(010) Zr2NiP surface (P21/m, #11), 5.5 Å film / GGA-PBE / vacuum work function 3.50 eV
CoNiSi4 (R-3m, #166), Pt_Ni, 1 in 4 / SevenNet-l3i5 (machine-learned potential) / substitution energy -0.06 eV
(001) θ-Al2O3 surface (C2/m, #12), 16.3 Å film / LDA / surface energy per unit area 1.90 J m-2 [experiment: Al2O3 (phase not stated): mean surface energy 0.905 J/m² (polycrystal)]
ordered KCl0.5Br0.5 (P4/mmm, #123) / GGA-PBE / volume per atom 35.2 Å³ per atom
ordered BaZn0.5Cd0.5OSe (Pm, #6) / GGA-PBE / conduction-band effective mass 0.29 m₀
Ga2Al4As3Sb3 (Pm) / GGA-PBEsol / bulk elastic modulus 60 GPa
MnPS3 (C2/m, #12), free-standing 2D crystal, 2 layers / r²SCAN+rVV10 (remark: not the ground state) / avg. NN distance rNN 2.143 angstrom / thickness between the outermost atoms 9.719 angstrom / average interlayer distance d 6.479 angstrom
(110) NaCl-type SrSe surface, 15.4 Å film / PET-OMat-S (machine-learned potential) / surface energy per unit area 0.70 J m-2
Bi2Sb2Se3TeS2 (Pm) / r²SCAN+D3(BJ) (remark: doubtful: it includes the strain energy of another functional's geometry) / enthalpy of formation -0.33 eV/atom
YPtZn (I4mm, #107) / PW91 / density of states within about 0.4 eV of the Fermi energy 0.405 states/eV per atom
Si7C (P-4m2), neutral Si-on-C antisite, 32-atom cell, C-rich / GGA-PBEsol (remark: doubtful) / formation enthalpy -1.75 eV
(010) ordered CsK0.5Rb0.5S3 surface (Cm, #8), 11.4 Å film / LDA / ionization potential (IP) 4.67 eV
TiTaO4 (I41md), (110) surface, 7.1 Å film / GGA-PBE / avg. NN distance rNN 1.912 angstrom / extent of the slab's atomic coordinates along the surface normal 6.756 angstrom / separation of the closest pair of atoms 1.848 angstrom
wurtzite GaSb (P63mc), (10-10) surface, 7.5 Å film / PBEsol+D3(BJ) / conduction band minimum below the vacuum level 3.91 eV [experiment: GaSb (zinc blende, F-43m): electron affinity 4.06 eV]
Hf3NbO8 (I-42m, #121), V_O^0 (10-fold site), 24-atom cell, from the pure elements / GGA-PBEsol (remark: doubtful: it includes the strain energy of another functional's geometry) / formation enthalpy 6.03 eV
HfTaC2 (P4/mmm, #123) / PET-MAD-S 1.6 (machine-learned potential) / bulk elastic modulus 241 GPa
NbWAlC (P-6m2), neutral Nb-on-W antisite, 32-atom cell, from the pure elements / SCAN (remark: doubtful: it includes the strain energy of another functional's geometry) / formation enthalpy -1.37 eV
(111) CuRu3 surface (Pm-3m, #221), 8.6 Å film / r²SCAN (remark: doubtful: it includes the strain energy of another functional's geometry) / surface energy per unit area 2.03 J m-2
LaScIr4 (F-43m), neutral Ir-on-Sc antisite, 24-atom cell, from the pure elements / GGA-PBEsol / formation enthalpy 3.94 eV
P2S3 (P-1) / LDA (remark: doubtful: it includes the strain energy of another functional's geometry) / enthalpy of formation -0.22 eV/atom [experiment: P2S3 (phase not stated): formation enthalpy -80 kJ/mol]
Zr5CN4 (R-3m, #166), V_Zr^0 (site 3 of 3), 30-atom cell, from the pure elements / GGA-PBE (remark: doubtful: it includes the strain energy of another functional's geometry) / formation enthalpy 5.18 eV
MoNbS2Se2 (P-6m2, #187), V_Mo^0, 24-atom cell, from the pure elements / vdW-DF-C09 (remark: doubtful: it includes the strain energy of another functional's geometry) / formation enthalpy 6.56 eV
Cd3Hg3SSe5 (P3m1, #156), S_Hg^0 (site 2 of 3), 36-atom cell, from the pure elements / GGA-PBEsol / formation enthalpy 1.98 eV
rhombohedral GeSe, free-standing 2D crystal, 2 layers / HSE / calculated VBM–CBM gap 1.42 eV [experiment: GeSe (Pnma): band gap 1.26 eV (nanostructure, 4 layers, diffuse reflectance)]